At the PBE level, ordered Co$_{2}$Ti$_{0.5}$Zr$_{0.5}$Si$_{2}$ (C2/m) shows a calculated bandgap energy of 0.0 eV. At the PBEsol0 level, bismuth sulfide (R$\bar{3}$m) (-0.75% biaxial strain in the (0001) plane) shows a calculated bandgap energy of 1.9 eV. In experiments on unstrained Bi2S3 (orthorhombic, Pnma), the band gap is 1.3 eV. At the HSE06@PBE level, antifluorite sodium selenide (-1% biaxial strain in the (110) plane) shows a calculated bandgap energy of 3.0 eV. At the HSE06 level, NaK$_{5}$Se$_{3}$ (P$\bar{6}$2m) (on the lattice of K5AgSe3) shows a calculated bandgap energy of 2.1 eV. At the GW (G0W0@PBEsol) level, ScYSi$_{2}$O$_{7}$ (C2) (+2% uniaxial strain along [100]) shows a calculated bandgap energy of 7.2 eV. At the PBE+SOC level, rocksalt hafnium carbide (Fm$\bar{3}$m) (+2% uniaxial strain along [001]) shows a calculated bandgap energy of 0.0 eV. At the PBE level, ordered In$_{0.5}$Al$_{0.5}$P$_{0.5}$As$_{0.5}$ (Pmm2) (+1.5% biaxial strain in the (001) plane) shows a calculated bandgap energy of 0.9 eV. At the HSE06 level, H$_{12}$CuSnN$_{2}$O$_{6}$ (P$\bar{1}$) shows a calculated bandgap energy of 4.0 eV.